First-principles data

compound, symmetry, system, theory, remark, result, measured
intermetallic PdAuSn8, C2, "In_Sn (site 1 of 2), 1 in 24", MACE-MPA-0 (machine-learned potential), -, substitution energy -0.1 eV, -
intermetallic Co2Cu2Al, Imm2, -, EAM (force field), doubtful: it relaxed to a cell whose proportions differ from the given one's by over 8%, bulk modulus 93 GPa, -
wurtzite indium nitride, -, -, MACE-MPA-0 (machine-learned potential), -, volume 16 Å³/atom, volume = 15.39 Å³/atom (diffraction)
Pb4TeSe3, Pm-3m, "neutral Te vacancy, 32-atom cell", LDA, -, calculated gap between filled and empty levels 0.000 eV, -
CSi3, Cm, -, GFN1-xTB (tight binding), -, volume 16 Å³/atom, -
intermetallic LiZn, -, "(111) film, about 14 Å thick, with Mg for the outermost Li", GGA-PBE, -, mean distance to the nearest neighbour 2.633 Å; height between the outermost atoms 13.49 Å; distance from a replaced site to the nearest atom of the rest of the film 2.743 Å, -
W3MoO12, P4, "V substituting for W (site 1 of 3), 1 in 6", GGA-PBEsol, -, lattice constant a 5.252 Å; lattice constant c 7.901 Å; mean distance from the doped site to its 5 nearest neighbours 1.829 Å; change in volume per atom 1.141 %, -
ScAlO3 (scandium aluminate), R3c, -, rigid-ion Morse (force field), -, shear modulus (Hill average) 106.2 GPa; Young's modulus (Hill average) 272.9 GPa; elastic constant C11 408.3 GPa; elastic constant C12 170.7 GPa; elastic constant C13 119.5 GPa; elastic constant C33 302.5 GPa, "ScAlO3 (perovskite, Pnma): shear modulus = 140 GPa (isotropic aggregate)"
SrF2 (strontium fluoride), -, "(110) film, about 8 Å thick", GGA-PBEsol, -, lattice constant a 4.071 Å; lattice constant b 5.758 Å; mean distance to the nearest neighbour 2.414 Å; height between the outermost atoms 6.074 Å, -
Tl3AsSe2S, Cm, "neutral Tl_As, 28-atom cell", HSE03, -, calculated widest gap near the Fermi level 0.872 eV; calculated gap between filled and empty levels 0.872 eV, -
Ti2NBr, P-6m2, "C_N, under -1% of biaxial strain in the (0001) plane (on the ordered crystal's own axes), 1 in 9", r²SCAN, -, density of states within about 0.4 eV of the Fermi level 0.492 states/eV per atom, -
monoclinic ZrO2, P21/c, "(001) surface, 5.2 Å film", HSE06@PBE, -, calculated band gap 5.9 eV, bulk ZrO2 (P21/c): band gap = 5.5 eV
FeSbO4 (iron antimonate), F222, "neutral Fe_i, 36-atom cell", GGA-PBE, "doubtful: the moment doesn't fit the electron count, so bands are partly filled on this k-mesh", net spin moment of the cell 3.683 μB; largest spin moment on one atom 3.501 μB, -
NaTaO3, R3c, -, r²SCAN, -, volume 12 Å³/atom, NaTaO3 (Pnma): volume = 12.54 Å³/atom (diffraction)
LiAgCl2 (lithium silver chloride), P4/mmm, "(110) facet, 5.3 Å film", MS2, -, electron affinity 3.4 eV, -
ordered Zr0.5Ti0.5O2, -, "(100) film, about 8 Å thick, with S for the outermost O", HSE, -, electron affinity 4.0 eV, -
Ga2Al2SbAs3, R3m, -, PET-MAD-S 1.6 (machine-learned potential), doubtful: the cell is unstable against strain in DFT, shear modulus (Hill average) 36.84 GPa; Young's modulus (Hill average) 92.30 GPa; elastic constant C11 116.9 GPa; elastic constant C12 38.32 GPa; elastic constant C13 30.25 GPa; elastic constant C33 128.9 GPa, -
Hf5ZrN6, P-62m, -, GGA-PBE, -, lowest optical phonon at the zone centre (negative if imaginary) 135.1 cm⁻¹, -
wurtzite InP, P63mc, "(10-10) surface, 10.9 Å film", HSE03, -, ionization potential 5.4 eV, InP (F-43m): ionisation energy = 5.7 eV (photoemission threshold)
ordered Cs0.5Rb0.5Cl (110) surface, P4/mmm, 10.1 Å film, GGA-PBEsol, -, calculated band gap 4.6 eV, -
B1 niobium carbide, -, "Mo_Nb, 1 in 16", GGA-PBEsol, -, density of states within about 0.4 eV of the Fermi level 0.369 states/eV per atom, -
Mg7SeTe6, R-3m, "neutral Te vacancy (site 2 of 3), 42-atom cell", PBEsol0, -, calculated gap between filled and empty levels 0.338 eV, -
ordered AlP0.5As0.5, Pm, "S_P (site 1 of 3), 16.7% S", revPBE, doubtful, net spin moment of the cell 0.315 μB; largest spin moment on one atom 0.013 μB, -
Cu2WS4, -, sheet, PBEsol+U, -, electron affinity 4.2 eV, -